- Ba2YO3F (P4/nmm), (100) surface, 10.8 Å film: HSE computed Eg^dir 3.530 eV
- AlIn2NP2(010) slab (Imm2), 3.9 Å film: HISS computed Eg^dir 1.663 eV
- Ca5ZnO6 (C2/m), (010) surface, 14.9 Å film: HSE computed Eg^dir 3.106 eV
- Ag2CaS2(10-11) slab (P-3m1), 9.5 Å film: HSE computed Eg^dir 2.118 eV
- Bi2Se2Te(100) slab (Immm), 10.6 Å film: HSE computed Eg^dir 0.818 eV; vs measured: bulk Bi2Se2Te (alloy, R-3m): band gap = 0.25 eV (ARPES at 10-80 K)
- wurtzite LiBr (P63mc), (10-10) surface, 10.7 Å film: GGA-PBEsol computed Eg^dir 4.904 eV; vs measured: bulk LiBr (NaCl structure, Fm-3m): band gap = 7.6 eV
- PbS(11-20) slab (P63/mmc), 8.1 Å film: HSEsol computed Eg^dir 1.611 eV; vs measured: bulk PbS (rocksalt, Fm-3m): smallest direct gap = 0.41 eV (300 K, direct)
- F3OV (P21/c), 2D sheet, 2 layers: HISS computed Eg^dir 6.427 eV
- CsBeF3 (P212121): HISS+SOC computed Eg^dir 10.02 eV
- KPPb(11-20) slab (P63mc), 4.1 Å film: HSE computed Eg^dir 1.512 eV
- Sn2Te5 (C2/m): BEEF-vdW computed Eg^dir 0.572 eV
- ordered In0.8Al0.2N(010) slab (Cm), 5.1 Å film: r²SCAN computed Eg^dir 0.723 eV
- Na2Nb2Se3S (P3m1), (11-20) surface, 5.2 Å film: HSE computed Eg^dir 0.720 eV
- SiSe2 (P-4m2), sheet, 1 layer: LDA computed Eg^dir 1.367 eV
- α-Li2IrO3 (C2/m): HISS+SOC computed Eg^dir 1.985 eV; vs measured: band gap = 0.34 eV (optical conductivity onset)
- LiNaSe2Zn(110) slab (C2/m), 3.8 Å film: HSE computed Eg^dir 3.556 eV
- Pb2S3Sn (Imm2): TASK computed Eg^dir 1.032 eV
- Pb3S5Zn2(010) slab (C2/m), 8.2 Å film: r²SCAN computed Eg^dir 1.833 eV
- Hf2TiO6 (P42/mnm), (001) surface, 18.7 Å film: r2SCAN+D3(BJ) computed Eg^dir 3.171 eV
- Cl4LiTl (C2/m): HSE06+D3 computed Eg^dir 3.544 eV
- In6TeS3Se2 (Cm): LDA computed Eg^dir 0.335 eV
- Li6UO6 (R-3m), (10-11) surface, 10.3 Å film: HSEsol computed Eg^dir 4.147 eV
- ordered In0.5Al0.5Se(001) slab (C2/c), 22.1 Å film: HSEsol computed Eg^dir 1.527 eV
- CuFrO(100) slab (Cmcm), 12.2 Å film: MS0 computed Eg^dir 1.040 eV